We ran r2SCAN+rVV10 on CuAl8 in I4/mmm (+2% biaxial strain in the (001) plane, other dimensions held) and found that its DOS near EF (about ±0.2 eV) is 0.316 states/eV per atom and its mean biaxial stress (tension positive) is 4.489 GPa.

When the mercury sulfide HgS in Pm3̄m, No. 221 is calculated with PET-OMAD-S (machine-learned potential), the volume per atom is 19.2 Å^3/atom. Experiment gives HgS (F-43m) a volume of 25.05 Å³/atom (diffraction).

We ran r²SCAN on the hafnium titanium selenide HfTi₂Se₆ in C2/m, No. 12 and found that its mean radius of the first coordination shell around the selenium site is 2.561 Å.

We ran r²SCAN on the gold germanide Au₃Ge in P6₃/mmc, No. 194 and found that its volumetric mass density is 15.36 g/cm³, its average nearest-neighbor distance is 2.823 Å, its lattice parameter a is 5.651 Å, its lattice parameter c is 5.188 Å and its average of the 12 shortest interatomic distances from the Au site is 2.945 Å.